First-principles data

Measurements on unstrained ZnS (F-43m) find a shear modulus of 30.9 GPa (isotropic average of measured elastic constants) and a Young's modulus of 74.5 GPa (Cleartran grade). Measurements on unstrained ZnS (cubic, F-43m) find a Poisson's ratio of 0.31 (polycrystal, 293 K). Measurements on unstrained ZnS (sphalerite, F-43m) find a longitudinal speed of sound of 5.38 km/s (isotropic polycrystalline average).
Q: What does GGA-PBEsol give for zinc-blende ZnS (biaxially strained by +1% in the (001) plane)?
A: The shear modulus (Hill average) is 34.53 GPa, the Young's modulus (Hill average) is 90.19 GPa, the energy relative to the unstrained cell is 0.751 meV/atom, the Poisson's ratio (Hill average) is 0.306 and the longitudinal speed of sound in a polycrystal is 5.428 km/s.

Q: What does revPBE give for aluminium nitride?
A: The hole mass (harmonic mean over directions) is 0.664 m_e.

Task: estimate the GGA-PBEsol result for HfRuPtSi$_{2}$ [I$\bar{4}$m2].
Answer: volume 15.2 Å³ per atom

Q: What does revPBE give for B2 ScAg [Pm$\bar{3}$m] (pressure: 2.5 GPa)?
A: The density of states within about 0.2 eV of the Fermi level is 0.834 states/eV per atom and the mean Fermi velocity is 4.433 10⁵ m/s.

Task: estimate the GGA-PBEsol result for antiperovskite Sc3AlC [Pm-3m].
Answer: volume 17.8 Å³ per atom

Task: estimate the PET-OMAD-S (machine-learned potential) result for Sc2AgRh [P4/mmm].
Answer: volume 17.5 Å³ per atom

Q: What does GGA-PBEsol give for MgHgSe$_{2}$ [R3m]?
A: The volume is 27.5 Å³ per atom.

Measurements on TiOs (Pm-3m) find a volume of 14.47 Å³/atom (diffraction).
Task: estimate the LDA result for B2 TiOs.
Answer: volume 14.0 Å³ per atom

Experiment gives unstrained Li (Im-3m) a resistivity of 9.47 μΩ cm (298 K).
Q: What does r²SCAN give for Li [Im-3m] (-2.25% biaxial strain in the (111) plane, other dimensions held)?
A: The phonon-limited resistivity at 300 K is 10.3 μΩ cm.

Experiment gives TiSi2 (Fddd) a bulk modulus of 148.9 GPa (single crystal, Hill average of Nakamura's measured elastic constants).
Q: What does PET-OMAD-S (machine-learned potential) give for C54 TiSi2 [Fddd]?
A: The bulk modulus is 138 GPa.

Task: estimate the GGA-PBEsol result for alpha-Zr [P63/mmc] (at 6 GPa).
Answer: change in volume -5.518 %

Task: estimate the PET-OMat-S (machine-learned potential) result for Ta$_{2}$CuAl [P4/mmm].
Answer: bulk modulus 164 GPa

Q: What does LDA give for cubic trivanadium silicide?
A: The density of states within about 0.2 eV of the Fermi level is 1.470 states/eV per atom.

When ZrC (Fm-3m) is measured, the volume is 12.98 Å³/atom (298 K, diffraction).
Q: What does r²SCAN give for B1 zirconium(IV) carbide?
A: The volume is 13.1 Å³ per atom.

Task: estimate the GGA-PBEsol result for CdZnSe$_{2}$ [R3m].
Answer: elastic constant C33 102.0 GPa, elastic constant C44 17.65 GPa, Poisson's ratio (Hill average) 0.340, longitudinal speed of sound in a polycrystal 3.894 km/s, transverse speed of sound in a polycrystal 1.917 km/s and elastic Debye temperature 218.3 K

When unstrained TiO2 (I41/amd) is measured, the volume is 11.17 Å³/atom (diffraction).
Q: What does PET-MAD-S 1.6 (machine-learned potential) give for anatase (titanium(IV) oxide) (biaxially strained by +1.5% in the (110) plane)?
A: The volume is 11.5 Å³ per atom.

Task: estimate the LDA result for SnSiO$_{4}$ [I$\bar{4}$].
Answer: volume 17.1 Å³ per atom

In the lab, ZnO (P63mc) shows a highest zone-centre phonon of 552 cm⁻¹ (the silent B1 mode, at 10 K, by inelastic neutron scattering, on a single crystal).
Q: What does GGA-PBEsol give for rock-salt zinc monoxide [Fm$\bar{3}$m] (remark: without LO-TO splitting)?
A: The highest zone-center phonon is 236 cm⁻¹.

Experimentally, Ta (Im-3m) has a volume of 18.06 Å³/atom (diffraction).
Task: estimate the PET-OMat-S (machine-learned potential) result for elemental tantalum [Im$\bar{3}$m].
Answer: volume 18.2 Å³ per atom

Q: What does r²SCAN give for NaP$_{3}$ [R$\bar{3}$m] (remark: doubtful: it relaxed to a cell whose proportions differ from the given one's by over 8%)?
A: The lowest optical phonon at the zone centre (negative if imaginary) is 72.45 cm⁻¹.

Q: What does WC give for NiCu$_{2}$Al [F$\bar{4}$3m]?
A: The calculated band gap is 0.00 eV.

Q: What does TPSS give for Hf$_{2}$NbC$_{2}$N [I4mm]?
A: The density of states within about 0.2 eV of the Fermi level is 0.283 states/eV per atom.

Q: What does MACE-MPA-0+D3(BJ) (machine-learned potential) give for LiO$_{3}$Br [R3m]?
A: The bulk modulus is 23 GPa.

Q: What does PBEsol on HSE06 bands with spin–orbit coupling give for GaAlP$_{2}$ [P$\bar{4}$m2]?
A: The electron mobility at 300 K (mean over directions) is 231.2 cm²/(V s), the electron mobility at 300 K (in the basal plane) is 182.5 cm²/(V s), the electron mobility at 300 K (along c) is 328.5 cm²/(V s), the electron mobility at 300 K (in the strained plane, on average) is 182.5 cm²/(V s), the electron mobility at 300 K (normal to the strained plane) is 328.5 cm²/(V s) and the hole mobility at 300 K (mean over directions) is 132.9 cm²/(V s).